Computed values

ZnO (R3m, no. 160) (+4.5% uniaxial deformation along [0001]) was studied in HSE06, where its calculated band gap equals 2.31 eV. In experiments on unstrained ZnO (phase not stated), the band gap is 3.2 eV (near room temperature).

ordered Ca$_3$In$_{0.5}$Ga$_{0.5}$O (Fm-3m, no. 225) (external pressure of 4 GPa) was studied in HSE06, where its calculated band gap equals 0.00 eV.

Within DD-r2SCANH, Pt$_2$PdCs$_2$Se$_4$ (Fmmm, no. 69) is found to have a calculated band gap of 1.92 eV.

Within r2SCAN+rVV10, MnPt5 (Cmmm) (-2% biaxial strain in the (010) plane) is found to have a calculated band gap of 0.00 eV.

Sr$_3$SiO (Imma, no. 74) was studied in LDA (VWN) (remark: doubtful: the gap is so narrow that the bands may be crossed or inverted), where its calculated band gap equals 0.05 eV. Experiment gives Sr3SiO (Pnma) a band gap of 0.84 eV (powder, diffuse reflectance).

Within r2SCAN+D3(BJ)-ATM, Cs2CdCl2Br2 (I4/mmm) is found to have a calculated band gap of 3.43 eV.

Ti$_6$Ta$_3$ZrHf$_2$ (Cmmm, no. 65) was studied in optB88-vdW, where its calculated band gap equals 0.00 eV.

SiC (P-6m2, no. 187) (+1% uniaxial deformation along [11-20]) was studied in vdW-DF3-opt1, where its calculated band gap equals 1.51 eV. In the lab, unstrained SiC (6H, P63mc) shows a band gap of 3.05 eV (approximate).